[r2SCAN+rVV10] K2LuHfO3N (Pmn21): enthalpy of formation = -2.62 eV per atom
[r2SCAN+rVV10] Pb6YTe7 (R-3): volume = 34.1 A^3/atom
[r²SCAN] LiFe7Co16Sn7P (R3m): enthalpy of formation = -0.05 eV per atom
[r²SCAN] Re2PtC (P63/mmc), (0001) slab: work function Φ = 5.91 eV
[HSE06] Zn4PS2Br (I-42m): volume = 21.7 A^3/atom
[r2SCAN+U+rVV10] PbCu2O4 (I41/a): mass density = 8.77 g/cm³, formation energy with respect to competing phases = -5 meV atom⁻¹
[PBE0] Sn7Nb12O44 (P-1): enthalpy of formation = -2.38 eV per atom
[r²SCAN] LuTa4Re3Os2 (P4/mmm): mass density = 18.44 g/cm³, formation energy with respect to competing phases = 29 meV atom⁻¹, cohesive energy E_c = 7.97 eV per atom, DOS at the Fermi level = 0.21 per eV per atom
[r²SCAN] Sr4Ti4O11 (Amm2) (remark: the magnetic order is undecided): magnetization M = 0.10 Bohr magnetons per atom
[r2SCAN+rVV10] Cu5Mg9BeAl5Te20 (I-4): enthalpy of formation = -0.66 eV per atom
[r²SCAN] Tl2OsO5 (P21/c): magnetization M = 0.00 Bohr magnetons per atom
[PBEsol ΔSCF, scaled to measurement] orthorhombic perovskite LaYO3: estimated position of the lowest-energy 4f–5d absorption of trivalent cerium = 3.81 eV
[r2SCAN+rVV10] Cu3AuI4 (P-43m): bulk modulus K = 46 GPa
[r2SCAN+rVV10] K2GeF6 (P-3m1): bulk modulus K = 39 GPa
[r²SCAN] ZnSiTeO6 (P42nm), (110) slab: specific surface energy = 1.12 J/m2
[r²SCAN] Nb2Be17 (P63/mmc): bulk modulus K = 143 GPa; vs measured: Nb2Be17 (hR19, R-3m): bulk modulus 141 GPa
[r²SCAN] cubic perovskite SrZrO3, (110) slab (remark: may be polar): specific surface energy = 3.62 J/m2
[r²SCAN] Na3TaO4 (Pmn21), (120) slab: specific surface energy = 0.43 J/m2
[HSE06] WONH (P3m1): calculated band gap E_g = 2.15 eV
[r²SCAN] LuFe2P2 (I4/mmm): modulus of elasticity in shear = 131 GPa, Young's modulus (Y) = 316 GPa
[r²SCAN] Ba3InIrO3 (P4/nmm): magnetization M = 0.00 Bohr magnetons per atom
[r²SCAN] K4(O2)3 (C2) (remark: the magnetic order is undecided): maximum local magnetic moment = 0.24 Bohr magnetons, magnetization = 0.00 T, absolute spin polarisation at the Fermi level = 0.00 %, lowest energy among non-FM spin configurations, referenced to FM = -1 meV per magnetic atom
[r2SCAN+U+rVV10] PdV2O6 (P-1): mass density = 5.03 g/cm³, formation energy with respect to competing phases = 10 meV atom⁻¹
[r2SCAN+rVV10, against HSE06's band edges] Bi2Cd3I12 (P-31m), tin-on-bismuth substitution (Sn_{Bi}): acceptor energy level E_A measured from the top of the valence band = 1.46 eV, deepest defect energy level (above the VBM or below the CBM, whichever is closer) = 1.46 eV, peak emission energy E_em of the defect = 1.16 eV, classical energy barrier to non-radiative capture at the defect = 0.74 eV